Calculated properties

Crystal & Space group & System & Method & Remark & Result & measured \\
\hline
tetragonal LaSiGeTaO$_{8}$ & I$\bar{4}$m2 & (100) surface, d$_{slab}$ = 6.9 Å & DFT (r2SCAN) & - & surface formation energy 0.72 J/m² & - \\
Hg4ZnSe5 & R3m & (11-20) surface, 4.3 Å film & PET-OMat-S (machine-learned potential) & - & surface formation energy 0.09 J/m² & - \\
tetragonal Fe$_{3}$Ga & P4/mmm & biaxially strained by -0.75% in the (001) plane & DFT (PBEsol) & - & lattice parameter along the a axis 3.591 Å; length of lattice vector c 3.608 Å & - \\
MgPt2Al & P21 & - & WC & - & calculated E$_{g}$ 0.00 eV & - \\
tetragonal silver indium selenide & P4/nmm & (100) surface, d$_{slab}$ = 5.9 Å & DFT (PBE) & - & WF 4.71 eV & - \\
Ag$_{3}$Sn & - & (100)-oriented slab, thickness ≈ 7 Å, Ni substituted for the outermost Ag & DFT (PBE) & - & WF 4.26 eV & - \\
tetragonal AlCu & P4/mmm & (110) surface, d$_{slab}$ = 11.8 Å & DFT (PBE) & doubtful: it includes the strain energy of another functional's geometry & surface formation energy 1.03 J/m² & - \\
BeZn2S3 & P3m1 & (11-20) surface, 3.7 Å film & DFT-LDA & doubtful: it includes the strain energy of another functional's geometry & surface formation energy 0.52 J/m² & - \\
fcc indium & - & (001) surface, d$_{slab}$ = 7.0 Å & PET-MAD-S 1.6 (machine-learned potential) & - & surface formation energy 0.37 J/m² & In (I4/mmm): mean surface energy 0.6 J/m² \\
rhombohedral Zr$_{3}$WTiC$_{5}$ & R3m & Hf$_{\mathrm{Zr}}$ (site 3 of 3), 16.7% Hf substitution & r2SCAN+SOC & - & density of states within about 0.4 eV of the Fermi energy 0.220 states/eV per atom & - \\
rhombohedral copper chromium disulfide & R3m & - & DFT (PBEsol) & - & mean atomic volume 15.6 Å³ per atom & volume 16.20 Å³/atom (4 K, diffraction) \\
cubic hafnium silicate & F$\bar{4}$3m & Ga$_{\mathrm{Si}}$, substitution level 1/4 & DFT (PBE) & - & total spin moment per cell 1 μ_B; maximum spin magnetic moment on a single atom 0.124 μ_B & - \\